DFT results

gurimite (V2Ba3O8)
functional: DFT-r2SCAN
theoretical density: 5.16 g/cc
formation energy with respect to competing phases: -141 meV atom⁻¹
E_coh per atom: 6.08 eV per atom
experiment: density 5.14 g/cm³

tetragonal Ga3CuLa (No. 129)
functional: DFT-r2SCAN
surface energy of the most stable facet and termination: 0.83 J/m²
work function of the most stable termination of the lowest-energy surface: 4.04 eV

orthorhombic InSbS3 (No. 62)
functional: r2SCAN+rVV10
total magnetic moment per atom: 0.00 μ_B/atom

HfTaB3 (Cmcm), (131) surface
functional: DFT-r2SCAN
E_surf: 3.10 J/m²

rhombohedral Co2Fe3 (No. 166), double counting: fixed, kelvin: 600
functional: r2SCAN+DMFT at 600 K with a fixed double counting
spectral weight on magnetic ions normalised to the total at the poorer edge of the DMFT energy gap, assigned 0 if there is no gap or a broad band sets it: 0.00 %

monoclinic Al2CdAu7 (No. 4), (100) face
functional: DFT-r2SCAN
E_surf: 0.84 J/m²

orthorhombic AlGaCo (No. 62)
functional: DFT-r2SCAN
average volume per atom: 14.7 A^3/atom

tetragonal Be3Rh4Si (No. 139), (112) face
functional: DFT-r2SCAN
E_surf: 2.61 J/m²

monoclinic MoVSi4 (No. 3)
functional: DFT-r2SCAN
total magnetic moment per atom: 0.00 μ_B/atom

triclinic Mo2Sr5N7 (No. 2), (111) face
functional: DFT-r2SCAN
IP: 1.60 eV

orthorhombic GaZr4C2 (No. 63)
functional: DFT-r2SCAN
ΔEf: -0.82 eV per atom

orthorhombic InScS3 (No. 36), neutral In vacancy
functional: DFT-r2SCAN
vacancy-induced change in total magnetic moment: 1 μ_B

CuSe (Cmcm)
functional: DFT-r2SCAN
theoretical density: 6.03 g/cc
formation energy with respect to competing phases: 18 meV atom⁻¹
E_coh per atom: 3.40 eV per atom
total density of states (TDOS) at EF: 0.30 per eV per atom
experiment: CuSe (P63/mmc): density 5.99 g/cm³ (298 K), cohesive energy 603 kJ/mol (heats of formation)

orthorhombic Ir2SrO6 (No. 62), (201) face
functional: DFT-r2SCAN
electron work function: 4.45 eV

Nb6PdPt (Pm-3), (111) surface
functional: DFT-r2SCAN
electron work function: 3.84 eV

cubic AlLa3Cl3 (No. 221)
functional: r2SCAN+rVV10
average volume per atom: 30.6 A^3/atom

monoclinic MnW15B16 (No. 5)
functional: DFT-r2SCAN
G: 203 GPa
Young's modulus: 510 GPa

InS (R-3m)
functional: DFT-HSE06
calculated lowest direct bandgap: 1.60 eV
calculated band gap including spin-orbit coupling: 1.61 eV
experiment: InS (β, orthorhombic): smallest direct gap 2.58 eV; InS (β, orthorhombic, Pnnm): band gap 2.07 eV (indirect)

triclinic ordered Sn0.9375Ge0.0625H4 (No. 1)
functional: DFT-HSE06
calculated band gap including spin-orbit coupling: 6.06 eV

Th3Ni4Si4 (Immm)
functional: DFT-r2SCAN
ΔEf: -0.86 eV per atom

monoclinic Cu5Ba2Si4 (No. 12)
functional: DFT-r2SCAN
G: 31 GPa
Young's modulus: 82 GPa

cubic ordered Cd0.25Zn0.75Se (No. 215), neutral Cd vacancy
functional: r2SCAN+rVV10
vacancy-induced change in total magnetic moment: 0.00 μ_B

orthorhombic Zn11La3 (No. 71)
functional: RPBE
remark: −1.04 eV on another face
E_ads(N) from RPBE: -0.76 eV

GaAl2N3 (Cm)
functional: HSE06+D3
calculated VBM–CBM gap: 4.91 eV
experiment: GaAl2N3 (alloy, P63mc): band gap 4.87 eV (film, optical transmittance and reflectance)

cubic Ga4SiS4 (No. 205)
functional: r2SCAN, averaged at 300 K, over all directions
⟨mh*⟩: 1.04 m_0

tetragonal Pd2LaGe3 (No. 139)
functional: DFT-r2SCAN
total magnetic moment per atom: 0.00 μ_B/atom

Nd2Si2O7 (Fd-3m)
functional: DFT-r2SCAN
remark: 4f moments left out
total magnetic moment per atom: 0.00 μ_B/atom

triclinic Rb3GeO3NH2 (No. 2)
functional: DFT-r2SCAN
average volume per atom: 16.6 A^3/atom

rhombohedral Pd3S4 (No. 166)
functional: r2SCAN+rVV10
bulk modulus: 66 GPa

tetragonal Pd7Fe (No. 139), (001) face
functional: DFT-r2SCAN
E_surf: 1.70 J/m²

rock-salt PbPo, (110) face
functional: RPBE
remark: relaxed again to a volume 8% larger than its try's
E_ads(O) from RPBE: 1.91 eV
CO adsorption energy (RPBE): -0.02 eV
RPBE adsorption energy of O relative to that of CO: 1.93 eV

monoclinic In2Ag2GeS6 (No. 9), (11-1) face
functional: DFT-r2SCAN
remark: may be polar
E_surf: 0.38 J/m²